First-principles data

formula	symmetry	system	functional	V/N [Å³ per atom]	measured
V₂Se₈I	I422	under uniaxial strain of -1.5% in the [110] direction	PET-MAD-S 1.6 (machine-learned potential)	27	-
PtSn₄	Ccce	-	PBEsol	23	volume = 23.39 Å³/atom (diffraction)